Computed values

When AgCuAl₂ (P3m1) is calculated with SevenNet-0 (machine-learned potential), the cell volume per atom is 15.4 Å³ per atom.
When TiTaW₂ (Cmm2) is calculated with PBEsol, the cell volume per atom is 16.2 Å³ per atom.
We ran PET-OMAD-S (machine-learned potential) on B2 TiRu (Pm3̄m) and found that its cell volume per atom is 14.1 Å³ per atom. When TiRu (Pm-3m) is measured, the volume is 14.47 Å³/atom (diffraction).
When TlYS2 (R-3m) is calculated with rev-vdW-DF2, the cell volume per atom is 25.9 Å³ per atom.
We ran PBE on Cd₃MgS₄ (P4̄m2) and found that its cell volume per atom is 25.3 Å³ per atom.
We ran LDA on CaMg2As2 (P-3m1) and found that its cell volume per atom is 22.1 Å³ per atom. When it is measured, the volume is 23.26 Å³/atom (diffraction).
We ran GFN1-xTB (tight binding) on B2PN (Pmc21) and found that its cell volume per atom is 8.8 Å³ per atom.
We ran BLYP on CaZn₂P₂ (P3̄m1) (-2% uniaxial deformation along [0001]) and found that its cell volume per atom is 20.0 Å³ per atom. In experiments on unstrained CaZn2P2 (P-3m1), the volume is 19.31 Å³/atom (diffraction).
We ran optB88-vdW on griceite (lithium fluoride) and found that its cell volume per atom is 8.3 Å³ per atom. In experiments on LiF (Fm-3m), the volume is 8.17 Å³/atom (diffraction).
We ran EAM (force field) on CoCuAl₃ (P3m1) and found that its cell volume per atom is 15.7 Å³ per atom.
When fluorite-type copper dialuminide (Fm3̄m) is calculated with PBE, the cell volume per atom is 16.1 Å³ per atom. When CuAl2 (I4/mcm) is measured, the volume is 14.96 Å³/atom (diffraction).
We ran PBE on argutite (germanium oxide) (-2.4% (001) biaxial strain) and found that its cell volume per atom is 9.6 Å³ per atom. Experimentally, unstrained GeO2 (P42/mnm) has a volume of 9.23 Å³/atom (diffraction).
We ran PBE+D3 on zinc blende ZnS (-1.5% uniaxial deformation along [111]) and found that its cell volume per atom is 19.7 Å³ per atom. Measurements on unstrained ZnS (F-43m) find a volume of 19.84 Å³/atom (diffraction).
When shandite-type Ni3Sn2S2 (R-3m) is calculated with r2SCAN, the cell volume per atom is 16.3 Å³ per atom. Experimentally, it has a volume of 16.19 Å³/atom (diffraction).
We ran LDA on MgPb₃Se₄ (Pm3̄m) and found that its cell volume per atom is 26.0 Å³ per atom.
We ran LDA on Sc4AgRh3 (Im-3m) and found that its cell volume per atom is 16.3 Å³ per atom.